First-principles data

compound	symmetry	system	theory	remark	result	measured
ScYO3	#161	-	mBJ	doubtful	mean electron effective mass 2.21 electron masses	-
Sr2HfZrO6	#123	-	LAK	-	volume 14.3 Å³ per atom	-
Zn4SnSiO8	#82	-	rigid-ion Morse (force field)	-	elastic constant C44 48.92 GPa; Poisson's ratio (Hill average) 0.375; longitudinal speed of sound in a polycrystal 5.668 km/s; transverse speed of sound in a polycrystal 2.537 km/s; elastic Debye temperature 368.3 K	-
HfZr2TiO8	#10	+2% biaxial (001) strain at constant perpendicular cell length	PET-OMat-S (machine-learned potential)	-	energy relative to the unstrained cell 14.38 meV/atom; mean in-plane stress, positive in tension 8.933 GPa	-
niobium phosphide (NbP)	#109	-	PET-OMAD-S (machine-learned potential)	-	elastic constant C44 91.18 GPa; Poisson's ratio (Hill average) 0.276; longitudinal speed of sound in a polycrystal 6.753 km/s; transverse speed of sound in a polycrystal 3.757 km/s; elastic Debye temperature 498.9 K	C44 = 109 GPa (tetragonal non-centrosymmetric, single crystal, 77 K, ultrasound pulse-echo)
PbCaNb2O6	#123	-	SevenNet-0 (machine-learned potential)	-	volume 13.5 Å³ per atom	-
AlB5N6	#189	uniaxial [1-100] strain of +3%	PET-MAD-S 1.6+D3(BJ) (machine-learned potential)	-	energy relative to the unstrained cell 17.37 meV/atom; uniaxial stress, positive in tension 19.33 GPa	-
AlRe3	#225	-	DFT-PBEsol	-	lowest optical phonon at the zone centre (negative if imaginary) 88.71 cm⁻¹	-